Calculated properties

At the PW91 level, cadmium zinc oxide (CdZn₃O₄) [Cm, No. 8] shows a theoretical minimum direct band gap of 0.446 eV. In experiments on CdZn3O4 (alloy, P63mc), the band gap is 2.46 eV (film, near-band-edge luminescence).
At the r²SCAN+D3(BJ) level, magnesium tin oxide (MgSn₅O₆) [Pm, No. 6] (at p = 2.5 GPa) shows a volume of 16.9 A^3/atom.
According to PBEsol, Ba2TiNbS6 [P-3m1] (-2.4% uniaxial strain along [1-100]) has an average strain perpendicular to the loading direction of 0.605 %.
According to SevenNet-0+D3(BJ) (machine-learned potential), MgCd2ZnO4 [P3m1] has an elastic stiffness coefficient c44 of 20.78 GPa, a Poisson's ratio νH in the Hill approximation of 0.391, a polycrystalline P-wave velocity of 5.074 km/s, a transverse acoustic velocity vT in polycrystalline form of 2.145 km/s and a Debye temperature from elastic constants of 297.9 K.
According to PBE, rutile (titanium dioxide) (remark: doubtful: it includes the strain energy of another functional's geometry) has an energy difference ΔE with respect to the Pbca phase of 16.37 meV per atom.
At the revPBE level, MoTa2VO8 [Cm] (-1% biaxial strain in the (001) plane) shows a magnetic moment per atom of 0.25 Bohr magnetons per atom.
At the PBEsol level, karelianite (vanadium sesquioxide) shows a crystallographic density Dx of 5.297 g/cm^3, a mean NN distance of 1.949 Å, a cell length a of 4.780 Å, a cell parameter along the c axis of 14.24 Å and a ⟨d⟩ from the V site to its 6 NNs of 1.982 Å. In experiments on it, the density is 4.87 g/cm³ (293 K) and a = 4.95, c = 14 Å (corundum).
According to PBEsol, La₂PdNiGa₄ intermetallic [Amm2, No. 38] (-1% [010] uniaxial strain) has a cell length a of 4.236 Å, a length of lattice vector b of 4.190 Å, a cell parameter along the c axis of 17.89 Å, a crystallographic density Dx of 7.548 g/cm^3, a mean NN distance of 2.629 Å and a d_min(La–first shell) of 3.200 Å.
At the PBEsol level, rock-salt hafnium nitride [Fm3̄m, No. 225] shows an electronic DOS in a window of about ±0.2 eV centered on the Fermi energy of 0.297 states/eV per atom, an average Fermi velocity of 11.08 10⁵ m/s, a Voigt–Reuss–Hill shear modulus of 172.6 GPa, a polycrystalline Young's modulus (Hill) of 433.0 GPa, an elastic stiffness coefficient c11 of 656.1 GPa and an elastic stiffness coefficient c12 of 112.3 GPa. In the lab, it shows a shear modulus of 141 GPa (isotropic average), a Young's modulus of 464 GPa (NaCl type), a C11 of 679 GPa (295 K, neutron scattering) and a C12 of 119 GPa (295 K, neutron scattering).
According to PBE+U, europium molybdenum silicide (Eu₂Mo₃Si₄) [P2₁/c, No. 14] has a highest spin magnetic moment among all atomic sites of 6.640 Bohr magnetons.
At the r2SCAN level, tantalum phosphide [I4₁md, No. 109] (-0.8% [100] uniaxial strain) shows a total energy per atom referenced to zero strain of 0.739 meV per atom and a uniaxial stress (tension positive) of -2.163 GPa.
At the PBEsol level, RuCo4Si10 [Immm] shows an electronic DOS in a window of about ±0.4 eV centered on the Fermi energy of 0.422 states/eV per atom.
According to PBEsol, scandium gallium aluminum oxide (Sc₂GaAlO₆) [R3, No. 146] has an elastic stiffness coefficient c33 of 302.1 GPa, an elastic stiffness coefficient c44 of 89.79 GPa, a Poisson's ratio νH in the Hill approximation of 0.300, a polycrystalline P-wave velocity of 8.530 km/s, a transverse acoustic velocity vT in polycrystalline form of 4.562 km/s and a Debye temperature from elastic constants of 696.9 K.
At the PBE level, tantalum hafnium nitride (TaHfN) [P4/nmm, No. 129] shows a theoretical bandgap of 0.00 eV.
At the r2SCAN level, an ultrathin sheet of bismuth sulfide shows an E_vac − E_CBM of 5.25 eV.
At the r2SCAN level, Ag2Se [P212121] (+1.5% biaxial strain in the (001) plane) shows a volume of 20.2 A^3/atom. As measured, unstrained Ag2Se (P212121) has a volume of 19.86 Å³/atom (290 K, diffraction).